Calculated properties

When InAgAuPt [P42/mmc] is calculated with OFR2, the density of states within about 0.2 eV of the Fermi level is 0.351 states/eV per atom. We ran DFT (r2SCAN) on dreyerite (VBiO4) ((001) biaxial strain, ε = +0.75%) (remark: without LO-TO splitting) and found that its highest zone-center phonon is 870 cm-1. When unstrained VBiO4 (I41/amd) is measured, the highest zone-centre phonon is 858 cm⁻¹ (Raman). When 1T-HfSe2 [P-3m1] (-0.8% uniaxial strain along [11-20]) is calculated with HSE06+D3(BJ), the theoretical smallest direct gap is 2.001 eV, the energy relative to the unstrained cell is 0.647 meV/atom and the uniaxial stress, positive in tension is -1.042 GPa. In experiments on unstrained HfSe2 (1T, P-3m1), the smallest direct gap is 2.02 eV (reflectivity). When Te [Fmmm] is calculated with rev-vdW-DF2, the volume is 31 Å³/atom. When Te (P3121) is measured, the volume is 33.99 Å³/atom (diffraction). We ran DD-RSH-CAM on AuCs3Br2 [I4/mmm] (same cell size and shape as Cs3AuI2) and found that its theoretical band gap is 4.8 eV. When GeSc2SeTe3 [R3m] is calculated with vdW-DF2, the formation energy is -1.0 eV/atom. When PdCaH2 [R-3m] is calculated with BEEF-vdW, the formation energy is -0.5 eV/atom. When Au4Ti [I4/m] ([100] axis strained by +1.5%, remaining dimensions unchanged) is calculated with DFT (r2SCAN), the mean distance to the nearest neighbour is 2.815 Å, the shortest distance from Au to its first shell of neighbours is 2.796 Å and the longest distance from Au to its first shell of neighbours is 3.085 Å.